Ta4MoC4 in I4/m by PBEsol -> computed bandgap 0.00 eV
Sc3Pd2In3 in P-62m, (10-10) facet, t_film = 12.8 Å by r2SCAN -> average nearest-neighbor distance 2.781 Å, film thickness t from the outermost nuclear positions 11.33 Å, separation of the closest pair of atoms 2.708 Å
Hf2VN3 in P-3m1, neutral vacancy on the vanadium sublattice, 24-atom simulation cell by HSE03 -> total spin moment per cell 7.057 Bohr magnetons, largest on-site spin moment 2.000 Bohr magnetons
Mg4ScRh5 in P4/mmm, Ca substituting for Mg (next to 5 Mg, 8 Rh and 1 Sc), 1 in 16 by SevenNet-l3i5 (machine-learned potential) -> energy of substitution 1.01 eV
C40 CrSi2 in P6222, W substituting for Cr, 1 in 9 by r2SCAN+rVV10 -> energy of substitution 0.31 eV
VAgGa in P4/nmm, vanadium-site Ta, site fraction 1/8 by PBEsol -> density of states within about 0.4 eV of the Fermi energy 0.483 states/eV per atom
TaIr in Pmma, (100) facet, t_film = 6.9 Å by PBEsol -> γ_surf 2.77 J/m2
LaAuGa2 in R-3m, neutral vacancy on the La sublattice, 32 atoms per supercell, pure elements as reference by r2SCAN+SOC -> energy of formation 3.94 eV
MoRuCoAl9 in R3, Co-site Au, site fraction 1/4 by r2SCAN -> lattice parameter a 4.885 Å, c-axis lattice parameter 25.48 Å, average distance from the dopant site to its 12 nearest neighbors 2.770 Å
RbLiPdF6 in P312 by PBEsol (remark: without LO-TO splitting) -> highest phonon wavenumber at q = 0 (without LO–TO splitting) 598 cm-1
cubic indium oxide by SevenNet-0 (machine-learned potential) -> formation energy from the elements -1.63 eV atom⁻¹ [experiment: formation enthalpy = -925.8 kJ/mol, or -1.919 eV/atom (298 K, Kubaschewski thermochemical tables)]
SrAgBiSe3 in P21/m by EV93 -> computed widest gap in the density of states around EF 1.194 eV, computed energy separation between the highest filled and lowest empty states 1.194 eV
alpha-quartz germanium dioxide in P3_121, Ge-site Bi, site fraction 1/9 by MACE-MPA-0 (machine-learned potential) -> energy of substitution 2.78 eV
In4Al2P3As3 in P3m1, neutral As antisite on the In site (site 4 of 4), 48-atom simulation cell by GAM -> computed widest gap in the density of states around EF 0.331 eV, computed energy separation between the highest filled and lowest empty states 0.331 eV
Mo2Ir3Co3 in Pm, neutral Co-on-Ir antisite (site 1 of 3), 32-atom cell, from the pure elements by MACE-MPA-0 (machine-learned potential) -> energy of formation 0.57 eV
Ti6V6Cr2Cu in Fmmm by MACE-MPA-0 (machine-learned potential) -> formation energy from the elements 0.02 eV atom⁻¹
Pd2CuIn in I4/mmm by r2SCAN -> density of states within about 0.4 eV of the Fermi energy 0.267 states/eV per atom
Mg2Zr2Ti in I4/mmm by EAM (force field) -> isotropic shear modulus μ (Hill approximation) 30.22 GPa, VRH-averaged elastic modulus E 80.71 GPa, elastic stiffness constant C11 141.3 GPa, elastic stiffness constant C12 42.09 GPa, elastic stiffness constant C13 69.29 GPa, elastic stiffness constant C33 95.90 GPa
MgNbZn2 in P4/mmm by HSE06 -> computed bandgap 0.00 eV
LaHS2 in P2_1/m, (100) facet, t_film = 15.6 Å by HSE06 -> computed bandgap 3.68 eV
Zr2AlC in R-3m, (11-20) facet, t_film = 8.2 Å by r2SCAN -> γ_surf 2.22 J/m2
rock-salt LaSb in Fm-3m, neutral Sb vacancy, 32-atom cell by r2SCAN -> average outward breathing displacement of the defect's nearest neighbours 0.071 Å, largest host-atom relaxation distance 0.071 Å
FePbO3 in R-3, 2D sheet, layer count 1 by TASK -> magnetic moment per atom 0.80 Bohr magnetons per atom
Hf4Zn5GaAl6 in Fmmm, middle pair by r2SCAN (remark: doubtful) -> energy change ΔE on forming the pair from isolated defects 0.006 eV